First-principles data

formula; symmetry; case; theory; result; measured
Cu₂InAl₃; Fmm2, #42; -; DFT-PBEsol; "lattice parameter a 4.958 Å; lattice parameter b 8.762 Å; c lattice constant 8.661 Å; mass per unit volume 5.699 g cm⁻³; average nearest-neighbour interatomic distance 2.564 Å"; -
VTaSi₂; Pmmm, #47; at 20 GPa; DFT (LDA); "lattice parameter a 3.261 Å; lattice parameter b 3.708 Å; c lattice constant 4.194 Å; mass per unit volume 9.432 g cm⁻³; average nearest-neighbour interatomic distance 2.469 Å; shortest V nearest-neighbour distance 2.469 Å"; -
RbMnHg₃F₉; P6̄c2, #188; -; PBE+U; "lattice parameter a 7.047 Å; c lattice constant 13.40 Å"; -
W₇Mo; P4̄m2, #115; -1.6% uniaxial strain along [001]; DFT-PBE; "lattice parameter a 5.101 Å; c lattice constant 4.984 Å; mass per unit volume 17.70 g cm⁻³; average nearest-neighbour interatomic distance 2.597 Å; shortest W nearest-neighbour distance 2.492 Å; longest center-to-vertex distance in the W coordination polyhedron 3.114 Å"; -
La2BiTiO6; P4/mmm; at 8 GPa; DFT-PBE; "lattice parameter a 4.182 Å; c lattice constant 8.166 Å; mass per unit volume 7.332 g cm⁻³; average nearest-neighbour interatomic distance 2.152 Å; ⟨d⟩ from the Bi site to its 6 NNs 2.137 Å"; -
Mo₂ReS₆; P3m1, #156; -3% biaxial strain in the (0001) plane; PBE+D3(BJ); "lattice parameter a 3.064 Å; c lattice constant 18.34 Å; mass per unit volume 6.353 g cm⁻³; average nearest-neighbour interatomic distance 2.389 Å; shortest Re nearest-neighbour distance 2.399 Å; longest center-to-vertex distance in the Re coordination polyhedron 2.412 Å"; -
K2NiF4-type Sr₂ZrO₄; -; -; DFT-PBEsol; "lattice parameter a 4.108 Å; c lattice constant 12.68 Å; mass per unit volume 5.130 g cm⁻³; average nearest-neighbour interatomic distance 2.160 Å"; -
SnO2; P3121; -; DFT-PBEsol; "lattice parameter a 5.227 Å; c lattice constant 6.258 Å; mass per unit volume 5.071 g cm⁻³; average nearest-neighbour interatomic distance 1.957 Å"; SnO2 (cassiterite, P42/mnm): density 6.99 g/cm³ (gem-quality mineral)
NaBiHf₂O₆; P4/mmm, #123; at 20 GPa; DFT-r2SCAN; "lattice parameter a 3.924 Å; c lattice constant 7.987 Å; mass per unit volume 9.250 g cm⁻³; average nearest-neighbour interatomic distance 2.124 Å; shortest Hf nearest-neighbour distance 1.957 Å; longest center-to-vertex distance in the Hf coordination polyhedron 2.037 Å"; -
PdNiSi₂; Pmc2₁, #26; +1% uniaxial strain along [001]; DFT-PBEsol; "lattice parameter a 3.355 Å; lattice parameter b 5.837 Å; c lattice constant 5.400 Å; mass per unit volume 6.950 g cm⁻³; average nearest-neighbour interatomic distance 2.328 Å; shortest Pd nearest-neighbour distance 2.399 Å"; -
Cs₂Cu₃FeO₄; Ibam, #72; -; PBE+U; "lattice parameter a 5.257 Å; lattice parameter b 10.35 Å; c lattice constant 12.40 Å"; -
β-NaFeO2-type zinc germanium dinitride; -; -1.5% biaxial strain in the (001) plane; DFT-PBEsol; "lattice parameter a 5.377 Å; lattice parameter b 6.324 Å; c lattice constant 5.239 Å; mass per unit volume 6.191 g cm⁻³; average nearest-neighbour interatomic distance 1.892 Å; shortest Zn nearest-neighbour distance 1.995 Å"; ZnGeN2 (Pna21): a = 5.467, b = 6.446, c = 5.191 Å (powder XRD, on the paper's own axes)
MgGeTi2O6; R3; -; DFT-PBE; "lattice parameter a 5.198 Å; c lattice constant 14.44 Å; mass per unit volume 4.254 g cm⁻³; average nearest-neighbour interatomic distance 1.944 Å"; -
Sn₄S₇Se; Cm, #8; +2% uniaxial strain along [001]; PBE+D3(BJ); "lattice parameter a 13.27 Å; lattice parameter b 3.675 Å; c lattice constant 13.03 Å; mass per unit volume 4.659 g cm⁻³; average nearest-neighbour interatomic distance 2.595 Å; shortest Se nearest-neighbour distance 2.694 Å"; -
Ru2Co2PtAl5; P4mm; -1.2% uniaxial strain along [001]; DFT-PBE; "lattice parameter a 2.996 Å; c lattice constant 14.46 Å; mass per unit volume 8.318 g cm⁻³; average nearest-neighbour interatomic distance 2.536 Å; shortest Pt nearest-neighbour distance 2.635 Å; longest center-to-vertex distance in the Pt coordination polyhedron 3.015 Å"; -
MgSnN2; R3m; at 10 GPa; DFT-PBE; "lattice parameter a 3.357 Å; c lattice constant 16.51 Å; mass per unit volume 5.287 g cm⁻³; average nearest-neighbour interatomic distance 2.019 Å; shortest Sn nearest-neighbour distance 1.984 Å; longest center-to-vertex distance in the Sn coordination polyhedron 2.113 Å"; -